Crystal; Space group; System; Theory; Remark; Result; expt.
HfZr₅N₆; No. 2; -; DFT (PBEsol); -; "unit-cell parameter a 3.211 Å; unit-cell edge length b 5.568 Å; unit-cell edge length c 8.496 Å"; -
monoclinic zirconia; -; -; CHGNet 0.3.0 (machine-learned potential); -; average volume per atom 12.3 Å³ per atom; volume 11.88 Å³/atom (diffraction)
SbOBr (antimony oxybromide); -; atomically thin sheet; PBE0@PBE; -; EA 4.40 eV; -
TaTeF2; P4/mmm; neutral Ta vacancy, 32-atom cell; rev-vdW-DF2; -; density of states N(E) averaged over approximately E_F ± 0.4 eV 0.474 states/eV per atom; -
W2Mo; Fmmm; -; DFT (PBEsol); -; "density of states N(E) averaged over approximately E_F ± 0.2 eV 0.522 states/eV per atom; average Fermi velocity 7.221 10⁵ m/s"; -
MgAu₂PbSn₂(112̄0); No. 160; 9.2 Å film; r2SCAN meta-GGA; doubtful; density of states N(E) averaged over approximately E_F ± 0.2 eV 0.357 states/eV per atom; -
AlB2-type niobium diboride; No. 191; C_B, under +1.2% of biaxial strain in the (0001) plane, 6.25% C; DFT-LDA; -; density of states N(E) averaged over approximately E_F ± 0.4 eV 0.341 states/eV per atom; -
B₃P₂Sb(112̄0); No. 156; 10.2 Å film; PBE+D2; -; vacuum work function 4.74 eV; -
Pb₄Zn₂SeTe₅; No. 6; P_Te (site 4 of 5), 10% P; HSE03; doubtful; "total spin magnetic moment of the cell 0.010 Bohr magnetons; largest on-site spin moment 0.001 Bohr magnetons"; -
InGaAlP₃(0 1 0); No. 8; 8.0 Å film; PBE0@PBE; -; EA 3.44 eV; -
Al₅Cu₄Ni; No. 12; -; DFT (PBE); -; "avg. distance from Cu to its 10 NNs 2.576 Å; avg. distance from Ni to its 10 NNs 2.515 Å"; -
HfTiO₄ (hafnium titanate); No. 109; -; MACE-MPA-0+D3(BJ) (machine-learned potential); -; average volume per atom 11.5 Å³ per atom; -
Fe (iron); -; (0001) surface slab, about 10 Å thick, with Ni for the outermost Fe; r2SCAN meta-GGA; doubtful; vacuum work function 4.80 eV; -
Ag₅PS₄ICl; No. 6; -; DFT (PBE); -; mixing enthalpy with respect to Amm2 Ag₅PS₄Cl₂ and Amm2 Ag₅PS₄I₂ -2.304 meV per atom; -
Pd₃Cu; No. 139; Cᵢ[0], 32-atom cell; DFT (PBEsol); -; maximum atomic displacement in the host lattice 0.080 Å; -
Cd₂SSe(112̄0); No. 160; 6.4 Å film; DFT (PBE); -; E_vac − E_VBM 5.76 eV; -
TaNbO₅; No. 71; V_Ta[0], 42-atom cell; r2SCAN meta-GGA; doubtful: the moment doesn't fit the electron count, so bands are partly filled on this k-mesh; "total spin magnetic moment of the cell 4.556 Bohr magnetons; largest on-site spin moment 0.736 Bohr magnetons"; -
CaPd2Ge2; I4/mmm; Pb substituting for Ge, 1 in 10; DFT (PBE); -; density of states N(E) averaged over approximately E_F ± 0.4 eV 0.460 states/eV per atom; -
Al4Ga2Te3Se3; -; Pb substituting for Ga (next to 1 Al and 3 Se) in a sheet, 25% Pb; HSE06 hybrid DFT; doubtful; total spin magnetic moment of the cell 1 Bohr magnetons; -
Fe₃CoPtNi; No. 38; -; r2SCAN meta-GGA; -; "density of states N(E) averaged over approximately E_F ± 0.2 eV 0.874 states/eV per atom; spin polarisation in the vicinity of the Fermi level -68.01 %; largest on-site spin moment 3.116 Bohr magnetons"; -
BiSbSeTe₂; No. 6; -; DFT-LDA; doubtful: the gap is so narrow that the bands may be crossed or inverted; calculated minimum direct band gap 0.116 eV; -
Li₄Ag₂InBi(112̄0); No. 160; 11.6 Å film; r²SCAN+SOC; -; vacuum work function 3.79 eV; -
ZnO; F-43m; -; revPBE+D3(BJ); -; "calculated max. energy gap near E_F 0.724 eV; calculated energy of the lowest unoccupied state relative to the highest occupied state 0.724 eV"; band gap 3.27 eV (zinc blende)
NaLi3F4; Pm-3m; -; DFT (PBE); -; calculated energy gap 7.62 eV; -
Al₆Co₂Ni; No. 162; -; DFT (PBEsol); -; formation energy -0.24 eV/atom; -
SrIn₂P₂; No. 194; -; DFT (PBE); -; calculated minimum direct band gap 0.406 eV; -
MgSnN₂ (magnesium tin nitride); No. 160; (112̄0) surface plane, 5.1 Å film; DFT (PBEsol); -; EA 4.80 eV; -
Heusler TiFe₂Sn(1 1 0); -; 4.2 Å film; DFT (PBEsol); doubtful; magnetization M 0.46 μB per atom; -
ScCu2N2I; P-6m2; neutral Sc vacancy, 24-atom cell; r2SCAN meta-GGA; -; "average nearest-neighbor outward relaxation at the defect site 0.171 Å; maximum atomic displacement in the host lattice 0.596 Å"; -
Al₂NP; No. 156; Si_N (site 1 of 3), 1 in 9; PW91; doubtful; "total spin magnetic moment of the cell 0.262 Bohr magnetons; largest on-site spin moment 0.055 Bohr magnetons"; -
Mg₃Au(0001); No. 165; 4.3 Å film; DFT (PBE); -; surface energy σ 0.77 J m⁻²; -
Ni₉Al₂Ge(0001); No. 164; 12.2 Å film; r2SCAN meta-GGA; -; magnetization M 0.22 μB per atom; -